Calculated properties

Task: estimate the GGA-PBEsol result for PtNi3Ge4 in #65 (2 GPa).
Answer: calculated band gap 0.0 eV

Q: What does HSE06@PBE give for AlB3N4 in #44?
A: The calculated smallest direct gap is 4.562 eV.

Q: What does r²SCAN+rVV10 give for 2H graphite (C) ((0001) plane strained biaxially by +0.5%)?
A: The energy relative to the unstrained cell is 1.422 meV/atom and the mean in-plane stress, positive in tension is 6.345 GPa.

Q: What does r²SCAN give for YScInN3 in P3m1?
A: The mean electron effective mass is 0.49 m_e.

Task: estimate the r²SCAN result for CdSnO3 in #62 (+2.25% uniaxial strain parallel to [010]).
Answer: calculated band gap 1.5 eV
Experiment gives unstrained CdSnO3 (Pnma) a band gap of 3.0 eV (powder).

Q: What does GGA-PBE give for hexagonal MoP ((10-10) plane strained biaxially by -3%)?
A: The volume is 14 Å³/atom.
In experiments on unstrained MoP (P-6m2), the volume is 14.35 Å³/atom (diffraction).

Task: estimate the GGA-PBE result for Ta5WC6 in #65 (-1.5% strain along the [001] axis, no transverse cell relaxation).
Answer: mean distance to the nearest neighbour 2.195 Å, shortest distance from W to its first shell of neighbours 2.195 Å and longest distance from W to its first shell of neighbours 2.236 Å

Q: What does CHGNet 0.3.0 (machine-learned potential) give for In2GaAl2As5 in R3m (-1% biaxial strain in the (11-20) plane)?
A: The energy relative to the unstrained cell is 0.536 meV/atom and the mean in-plane stress, positive in tension is -0.411 GPa.

Q: What does PBE+D3(BJ) give for Na6PBi in #166?
A: The volume is 23 Å³/atom.

Q: What does rSCAN give for Mo4AlC3 in #194 (remark: doubtful: it includes the strain energy of another functional's geometry)?
A: The formation energy is -0.1 eV/atom.

Task: estimate the r²SCAN result for Nb3TiO8 in #65.
Answer: formation energy -2.9 eV/atom

Task: estimate the vdW-DF2 result for Cd2SSe in #160 (strained +5.4% in shear between [11-20] and [0001]).
Answer: energy relative to the unstrained cell 2.876 meV/atom and shear stress 0.580 GPa

Task: estimate the r²SCAN result for Nb3Co3SnGeSi2 in #6 (-1% uniaxial strain parallel to [100]).
Answer: lattice constant a 6.099 Å, lattice constant b 3.611 Å, lattice constant c 7.015 Å, density 7.558 g/cm³, mean distance to the nearest neighbour 2.384 Å and shortest distance from Co to its first shell of neighbours 2.202 Å

Task: estimate the GGA-PBEsol result for wurtzite MgS in #186.
Answer: calculated band gap 3.3 eV

Task: estimate the vdW-DF-C09 result for Mn4N in Pm-3m.
Answer: formation energy -0.4 eV/atom
Measurements on it find a formation enthalpy of -30.3 kcal/mol (298 K).

Task: estimate the EAM (force field) result for TaW7 in #12 ((001) plane strained biaxially by -0.75%).
Answer: energy relative to the unstrained cell 3.027 meV/atom and mean in-plane stress, positive in tension -4.061 GPa

Task: estimate the GGA-PBEsol result for GaAlNP in #156 (-2.4% uniaxial strain parallel to [11-20]) (remark: without LO-TO splitting).
Answer: highest zone-center phonon frequency 663 cm-1

Task: estimate the MACE-MPA-0 (machine-learned potential) result for InGa4AsSb4 in #160.
Answer: volume 30 Å³/atom

Q: What does GGA-PBE give for MgAl in #187?
A: The shear modulus (Hill average) is 21.57 GPa, the Young's modulus (Hill average) is 56.85 GPa, the energy relative to the CuPt type structure is 15.64 meV/atom, the Poisson's ratio (Hill average) is 0.318, the longitudinal speed of sound in a polycrystal is 6.067 km/s and the transverse speed of sound in a polycrystal is 3.136 km/s.

Task: estimate the PBEsol+D3 result for CdSnO2 in P4mm.
Answer: calculated band gap 0.3 eV

Q: What does r²SCAN give for Ta2NbW3 in #65 ((001) plane strained biaxially by +1%)?
A: The density of states within about 0.2 eV of the Fermi level is 0.719 states/eV per atom, the energy relative to the unstrained cell is 3.383 meV/atom and the mean in-plane stress, positive in tension is 3.203 GPa.

Task: estimate the r²SCAN result for CaHgOS in #186 ((0001) plane strained biaxially by -0.8%).
Answer: strain normal to the (0001) plane 0.751 %

Task: estimate the GGA-PBEsol result for TiMoSi in #216.
Answer: volume 17 Å³/atom

Q: What does r²SCAN give for ScAgTi2O6 in #121?
A: The volume is 11 Å³/atom.

Q: What does HSE06@PBE give for HfZrS3Se in #156 (-1% uniaxial strain parallel to [0001])?
A: The calculated band gap is 1.3 eV.

Task: estimate the GGA-PBE result for Ga2Cu in #123.
Answer: formation energy 0.0 eV/atom

Task: estimate the GGA-PBEsol result for Cd2Hg3SeTe4 in Imm2.
Answer: calculated band gap 0.0 eV

Q: What does GGA-PBEsol give for Li3Au in #225 (remark: doubtful)?
A: The mean distance to the nearest neighbour is 2.689 Å, the lattice constant a is 6.211 Å and the mean distance from the Au site to its 8 nearest neighbours is 2.689 Å.
When Li3Au (Fm-3m) is measured, a = 6.302 Å (diffraction).

Q: What does LDA give for SnSiGe2 in #186 ((0001) plane strained biaxially by -1.6%)?
A: The density of states within about 0.2 eV of the Fermi level is 0.064 states/eV per atom.

Task: estimate the LDA result for Mg3ZnO4 in #221 ((001) plane strained biaxially by -1.6%).
Answer: energy relative to the unstrained cell 5.101 meV/atom and mean in-plane stress, positive in tension -5.837 GPa

Task: estimate the rev-vdW-DF2 result for PdReTe4 in #164.
Answer: lattice constant a 3.945 Å, lattice constant c 11.24 Å, density 8.800 g/cm³, mean distance to the nearest neighbour 2.701 Å, shortest distance from Te to its first shell of neighbours 2.689 Å and longest distance from Te to its first shell of neighbours 2.714 Å

Q: What does r²SCAN give for Li2RhAl in #216?
A: The volume is 13 Å³/atom.
Experiment gives it a volume of 13.57 Å³/atom (diffraction).